Computed values

| Crystal | Symmetry | System | Theory | Remark | Result | experimental value |
|---|---|---|---|---|---|---|
| Sn3CO8 | C2 | - | PBE | doubtful: it includes the strain energy of another functional's geometry | ΔE_f -1.38 eV atom⁻¹ | - |
| Si2N2O | Cmc21 | -2% (001) biaxial strain | MACE-MPA-0 (machine-learned potential) | - | atomic volume 11.8 Å³/atom | unstrained Si2N2O (Cmc21): volume 11.76 Å³/atom (diffraction) |